{"formula": "AlGaO3", "sg": "#155", "xc": "DFT-r2SCAN", "calculated widest DOS gap near the Fermi level EF [eV]": 4.905, "calculated energy gap between occupied and unoccupied states [eV]": 4.905, "measured": "AlGaO3 (alloy, R-3c): band gap = 6.45 eV (film, XPS energy-loss onset)"}
{"formula": "zircon-type O4SiTh", "xc": "DFT-HSE06", "calculated widest DOS gap near the Fermi level EF [eV]": 6.924, "calculated energy gap between occupied and unoccupied states [eV]": 6.924}
{"formula": "t-O2Zr", "case": "Hf_Zr defect, substitution level 1/8", "xc": "DFT-PBE", "calculated widest DOS gap near the Fermi level EF [eV]": 4.144, "calculated energy gap between occupied and unoccupied states [eV]": 4.144, "measured": "undoped O2Zr (tetragonal, P42/nmc): band gap = 5.8 eV"}
{"formula": "BiRh2SbZr2", "sg": "#160", "case": "Pb_Bi defect, substitution level 1/4", "xc": "DFT-r2SCAN", "calculated widest DOS gap near the Fermi level EF [eV]": 1.095, "calculated energy gap between occupied and unoccupied states [eV]": 0.000}
{"formula": "C2SiZr", "sg": "#186", "case": "N_C defect (3-fold site), dopant: N, 25%", "xc": "DFT-r2SCAN", "calculated widest DOS gap near the Fermi level EF [eV]": 0.502, "calculated energy gap between occupied and unoccupied states [eV]": 0.000}
{"formula": "GeMgO3", "sg": "#12", "case": "V_O× defect (next to 1 Ge and 2 Mg), 30-site supercell", "xc": "DFT (LDA)", "calculated widest DOS gap near the Fermi level EF [eV]": 2.707, "calculated energy gap between occupied and unoccupied states [eV]": 2.707, "measured": "undoped GeMgO3 (Pbca): optical gap = 5.68 eV (polycrystal, 295 K, diffuse reflectance)"}
{"formula": "MgO2Zn", "sg": "#166", "case": "V_Zn× defect, 28-site supercell", "xc": "DFT-HSE06", "calculated widest DOS gap near the Fermi level EF [eV]": 4.185, "calculated energy gap between occupied and unoccupied states [eV]": 0.000, "total spin moment per cell [Bohr magnetons]": 1.997, "largest local spin magnetic moment μ_spin [Bohr magnetons]": 0.196, "measured": "MgO2Zn (alloy, P63mc): band gap = 4.5 eV (film)"}
{"formula": "Mg2SeTe4Zn3", "sg": "#8", "case": "V_Te× defect (site 4 of 4), 30-site supercell", "xc": "HSE06@PBE", "calculated widest DOS gap near the Fermi level EF [eV]": 1.074, "calculated energy gap between occupied and unoccupied states [eV]": 1.074}
{"formula": "Ge2Si3", "sg": "#160", "xc": "HSE06@PBE", "calculated widest DOS gap near the Fermi level EF [eV]": 1.125, "calculated energy gap between occupied and unoccupied states [eV]": 1.125}
{"formula": "As4S3Se3", "case": "neutral Se vacancy (site 3 of 3) in a sheet, 30-atom cell", "xc": "RPBE+D3", "calculated widest DOS gap near the Fermi level EF [eV]": 1.032, "calculated energy gap between occupied and unoccupied states [eV]": 1.032}
{"formula": "MgO3Zn2", "sg": "#36", "case": "V_O× defect (site 3 of 3), 24-site supercell", "xc": "HSE06@PBE", "calculated widest DOS gap near the Fermi level EF [eV]": 2.379, "calculated energy gap between occupied and unoccupied states [eV]": 2.379, "measured": "MgO3Zn2 (alloy, P63mc): band gap = 3.99 eV (film, optical transmission)"}
{"formula": "InGa3P2As2", "sg": "Pmm2", "case": "neutral Ga vacancy (next to 2 As and 2 P), under +1% of biaxial strain in the (001) plane ({001} on the underlying tetragonal axes), 32-atom cell", "xc": "DFT-PBEsol", "calculated widest DOS gap near the Fermi level EF [eV]": 0.540, "calculated energy gap between occupied and unoccupied states [eV]": 0.000}
{"formula": "GeSiO4", "sg": "Cmmm", "xc": "PBE0@PBE", "calculated widest DOS gap near the Fermi level EF [eV]": 5.402, "calculated energy gap between occupied and unoccupied states [eV]": 5.402}
{"formula": "Mg5O8Zn3", "sg": "#2", "xc": "revTPSS", "calculated widest DOS gap near the Fermi level EF [eV]": 2.321, "calculated energy gap between occupied and unoccupied states [eV]": 2.321}
{"formula": "AlAsGaP", "sg": "#25", "xc": "SCAN", "calculated widest DOS gap near the Fermi level EF [eV]": 1.504, "calculated energy gap between occupied and unoccupied states [eV]": 1.504}
{"formula": "chalcopyrite CdGeP2", "case": "Au_Cd defect, substitution level 1/8", "xc": "DFT (LDA)", "calculated widest DOS gap near the Fermi level EF [eV]": 0.457, "calculated energy gap between occupied and unoccupied states [eV]": 0.000, "measured": "undoped CdGeP2 (chalcopyrite, I-42d): band gap = 1.8 eV (298 K)"}